Calculated properties

r2SCAN+D3(BJ) gives trigonal ordered Hf0.25Zr0.25Ti0.5S2 [P3m1] (uniaxially strained by -3% along [11-20]) an average transverse strain of 0.526 %. MACE-MPA-0 (machine-learned potential) predicts that tetragonal AgNa3K4O4 [I-42m] has an enthalpy of formation of -1.1 eV atom⁻¹. HSE06 gives monoclinic ordered Ge0.25Si0.75 [P2/m] (ε_biax = -1.5% in the (010) plane, all other strains zero) (remark: without LO-TO splitting) a maximum zone-center phonon frequency (no LO-TO splitting) of 530 cm-1. In experiments on Ge0.25Si0.75 (diamond-type random alloy, Fd-3m), the highest zone-centre phonon is 502 cm⁻¹ (film, 300 K, Raman scattering). PBEsol gives rhombohedral SnHgCl6 [R-3] a volume per atom of 25 Å3/atom. HSE06 predicts that orthorhombic PdTl2F3Br [Amm2] has a volume per atom of 24 Å3/atom. LAK predicts that orthorhombic AlNi4La [Cmmm] has a calculated band gap Eg of 0.0 eV. PET-MAD-S 1.6 (machine-learned potential) predicts that tetragonal GaAu2TiLa [I-4m2] (remark: without LO-TO splitting) has a maximum zone-center phonon frequency (no LO-TO splitting) of 210 cm-1. r2SCAN predicts that orthorhombic In3P2As [Pmm2] has a volume per atom of 27 Å3/atom. r2SCAN gives hexagonal molybdenum diarsenide [P-6m2] a calculated band gap Eg of 0.0 eV. When MoAs2 (C2/m) is measured, the band gap is 0 eV (a metal, no gap). PBEsol predicts that NaHSe [R-3m] (remark: without LO-TO splitting) has a maximum zone-center phonon frequency (no LO-TO splitting) of 2227 cm-1. r2SCAN gives trigonal Ge6SiC [P3m1] (-0.75% (0001) biaxial strain) an a-axis length of 3.784 angstrom, a c of 12.57 angstrom, a ρ of 5.067 g/cm³, an average distance from each atom to its closest neighbor of 2.256 angstrom, a shortest Si–X distance (X in the first shell) of 2.344 angstrom and a d_max from Si to its first coordination shell of 2.384 angstrom. r2SCAN gives Pt2Pd2Hg [Immm] a lowest zone-center optical phonon frequency (negative if imaginary) of 61.43 cm-1. r2SCAN predicts that orthorhombic Au2Cs3Br [Immm] has an a-axis length of 5.146 angstrom, a cell parameter along the b axis of 7.287 angstrom, a c of 15.51 angstrom, a ρ of 4.983 g/cm³, an average distance from each atom to its closest neighbor of 3.642 angstrom and a shortest Br–X distance (X in the first shell) of 3.640 angstrom. PBEsol+U gives ZnTiO3 [Cmc21] a directionally averaged hole effective mass (harmonic mean) of 1.919 m_0. PET-OMat-S (machine-learned potential) predicts that cubic Al4PN3 [Pm-3m] (remark: doubtful: the cell and its end members may not have kept one structure) has an alloy formation enthalpy from the Fm-3m parent compounds AlN and AlP of 531.1 meV per atom. r2SCAN gives monoclinic Y6SbAs3Se2 [C2] (remark: without LO-TO splitting) a maximum zone-center phonon frequency (no LO-TO splitting) of 216 cm-1.